Calculated properties

Compound, Space group, System, Method, Remark, Result, observed
A15 V3As, -, -, r2SCAN, -, calculated electronic gap between occupied and empty levels 0.000 eV, -
Ca2AuCu, P4/mmm, -, r²SCAN+SOC, -, electronic density of states near the Fermi level (within about 0.4 eV) 0.591 states/eV per atom, -
(101) Zr4AuAs surface, P4/mcc, 8.4 Å thick, r²SCAN+SOC, -, electronic density of states near the Fermi level (within about 0.2 eV) 0.923 states/eV per atom, -
TiCr2, Fd-3m, "lanthanum-on-titanium substitution (LaTi), sublattice concentration 1/8", r²SCAN+rVV10+SOC, -, electronic density of states near the Fermi level (within about 0.4 eV) 0.736 states/eV per atom, -
Nb8As3P5, Pmm2, "antimony-on-phosphorus substitution (SbP) (site 3 of 5), x_Sb = 20%", optB86b-vdW, -, electronic density of states near the Fermi level (within about 0.4 eV) 0.350 states/eV per atom, -
(10-10) Hf6ZnSn2 surface, P-62m, 13.2 Å thick, r2SCAN, -, average nearest-neighbor distance ⟨dNN⟩ 2.827 Å; slab thickness between the outermost nuclei 11.42 Å; shortest interatomic distance d_min 2.653 Å, -
(110) Pd8Sn surface, I4/mmm, 11.7 Å thick, LDA, doubtful: it includes the strain energy of another functional's geometry, E_surf 2.08 J/m2, -
PtTe5, Cmmm, "(100) surface, 4.1 Å film", HSE06, doubtful, WF 5.06 eV, -
LiC2HO2, P-1, -, HSE06, -, lattice parameter a 3.383 Å; lattice parameter b 4.977 Å; length of lattice vector c 7.484 Å; calculated density 1.766 g/cm3; average nearest-neighbor distance ⟨dNN⟩ 1.312 Å; shortest interatomic distance d_min 1.083 Å, "a = 3.339, b = 4.93, c = 7.474 Å (120 K, X-ray diffraction, on the paper's own axes)"
rock-salt YN, Fm-3m, "Pt substituting for Y, 1 in 16", r2SCAN, doubtful, total magnetic moment per cell 1 Bohr magnetons; largest on-site spin moment 0.568 Bohr magnetons, -
TiS2I2, -, "chlorine-on-sulfur substitution (ClS) (site 1 of 2) in a sheet, sublattice concentration 1/12", vdW-DF-C09, doubtful, ionization energy 5.33 eV, -
Ti2PdAl8, P4/mmm, "Hf substituting for Ti, 1 in 8", r²SCAN-L, doubtful: it includes the strain energy of another functional's geometry, ΔE_sub 0.06 eV, -
Sn3TeSeS2, P-1, -, HSE06, -, calculated bandgap energy 0.00 eV, -
(11-20) Pb3CdS2Se2 surface, R-3m, 6.2 Å thick, HISS+SOC, -, calculated direct band gap 0.782 eV, -
Cu3AsS4, P-43m, -, WC, -, electronic density of states near the Fermi level (within about 0.4 eV) 0.399 states/eV per atom, -
Cr2In4SeS7, Cm, -, PBEsol, -, mean separation ⟨d⟩ between selenium and its 4 closest neighbors 2.612 Å; mean separation ⟨d⟩ between sulfur and its 4 closest neighbors 2.529 Å, -
(100) Hf2Ni2GaBi surface, I-42d, 8.5 Å thick, PBEsol, -, WF 4.05 eV, -
hexagonal zirconium monoxide, P-62m, "platinum-on-zirconium substitution (PtZr) (3-fold site), x_Pt = 11.1%", HSE03+SOC, -, electronic density of states near the Fermi level (within about 0.4 eV) 0.151 states/eV per atom, -
SrPdSb, I41md, "neutral Sr vacancy, 30-atom cell", SG4, -, electronic density of states near the Fermi level (within about 0.4 eV) 0.531 states/eV per atom, -
(100) V3Co7 surface, C2/m, 18.6 Å thick, HSE06, doubtful: it includes the strain energy of another functional's geometry, E_surf 3.08 J/m2, -
(10-11) YLuO3 surface, R-3, 9.3 Å thick, r²SCAN+SOC, -, E_surf 1.86 J/m2, -
Sr2Pt3AuAs4, P-4m2, -, PBEsol, -, electronic density of states near the Fermi level (within about 0.4 eV) 0.375 states/eV per atom, -
Al3Sc6In2GaN12, P-1, -, HSE06, -, calculated bandgap energy 2.53 eV, -
SrCa3Au4, P4/mmm, "neutral missing calcium atom (VCa) (site 1 of 3), relative to the pure elements, supercell of 32 atoms", PBEsol, -, energy of formation 2.17 eV, -